| Formula | Space group | Functional | Result | experiment |
|---|---|---|---|---|
| Po2O6C | Cmc2_1 | hybrid DFT (HSE06) | calculated direct band gap 4.33 eV | - |
| scheelite-type AgTcO4 | I41/a | hybrid DFT (HSE06) | calculated direct band gap 2.92 eV | - |
| NaCaBO3 | C2/m | hybrid DFT (HSE06) | calculated direct band gap 4.81 eV | - |
| Au2O7Se2 | Pba2 | hybrid DFT (HSE06) | calculated direct band gap 3.00 eV; calculated band gap with SOC 3.04 eV | - |
| Sn2InLiSe4 | C2/m | hybrid DFT (HSE06) | calculated direct band gap 0.96 eV | - |
| Ga7Sb5Se2I2 | Imm2 | hybrid DFT (HSE06) | calculated direct band gap 0.87 eV | - |
| SiPCl | Pnnm | hybrid DFT (HSE06) | calculated direct band gap 3.27 eV | - |
| ScBiBa2O6 | Fm-3m | hybrid DFT (HSE06) | calculated direct band gap 3.69 eV; crystal density 7.11 g/cc; formation energy ΔEcp relative to the most competing phases -83 meV/atom | - |
| MgGa2Si2O8 | Cmce | DFT (r2SCAN) | calculated direct band gap 4.21 eV | - |
| TlLiO2 | R-3m | DFT (r2SCAN) | calculated direct band gap 1.37 eV | - |
| KIO2F2 | Pca2_1 | hybrid DFT (HSE06) | calculated direct band gap 4.82 eV | - |
| RbH2AsO4 | Fdd2 | hybrid DFT (HSE06) | calculated direct band gap 6.05 eV | - |
| SnGeO4 | I-4 | hybrid DFT (HSE06) | calculated direct band gap 4.93 eV; crystal density 3.62 g/cc; formation energy ΔEcp relative to the most competing phases 182 meV/atom | - |
| C2H | P-3m1 | DFT (r2SCAN) | calculated direct band gap 3.45 eV | - |
| CsLuC2O6 | P-4m2 | hybrid DFT (HSE06) | calculated direct band gap 6.91 eV; crystal density 3.96 g/cc; formation energy ΔEcp relative to the most competing phases 28 meV/atom | - |
| ZrPO3N | C2/m | r²SCAN+D4 | calculated direct band gap 4.23 eV | - |
| PtCs6Te2 | P-62m | hybrid DFT (HSE06) | calculated direct band gap 2.38 eV | - |
| W3Mg2Cs2O12 | P2_13 | hybrid DFT (HSE06) | calculated direct band gap 6.41 eV | - |
| half-Heusler IrTiSb | - | hybrid DFT (HSE06) | calculated direct band gap 2.54 eV | smallest direct gap 2.4 eV (powder, diffuse reflectance) |
| monoclinic WMgO4 | - | hybrid DFT (HSE06) | calculated direct band gap 4.95 eV | band gap 4.06 eV (wolframite, monoclinic) |
| Ca5Al2Sb6 | Pbam | hybrid DFT (HSE06) | calculated direct band gap 0.63 eV; calculated band gap with SOC 0.56 eV | band gap 0.5 eV, optical gap 0.65 eV (Ca5Ga2As6 type, optical absorption) |
| BiCO2I3 | P4mm | hybrid DFT (HSE06) | calculated direct band gap 1.66 eV | - |
| BaPb4P3O13H | P6_3 | hybrid DFT (HSE06) | calculated direct band gap 5.27 eV; calculated band gap with SOC 4.74 eV | - |
| PtLi2Se2 | Cmc2_1 | hybrid DFT (HSE06) | calculated direct band gap 2.28 eV | - |
| RbSb2F11 | P-1 | hybrid DFT (HSE06) | calculated direct band gap 6.97 eV | - |
| Li2BiInS4 | C2/c | DFT (r2SCAN) | calculated direct band gap 2.18 eV | - |
| BaSe2 | C2/c | hybrid DFT (HSE06) | calculated direct band gap 1.72 eV | - |
| ThNBr | P4/nmm | HSE06+D3 | calculated direct band gap 3.65 eV; crystal density 8.95 g/cc; formation energy ΔEcp relative to the most competing phases -335 meV/atom | - |
| ZnRaPF | P4/nmm | DFT (r2SCAN) | calculated direct band gap 0.60 eV | - |
| Au2O3 | Fdd2 | hybrid DFT (HSE06) | calculated direct band gap 2.81 eV | - |
| Cs4KLiGa2F12 | R-3m | hybrid DFT (HSE06) | calculated direct band gap 8.69 eV | - |
| Pb2SnF6 | Pcc2 | hybrid DFT (HSE06) | calculated direct band gap 4.54 eV; calculated band gap with SOC 4.24 eV | - |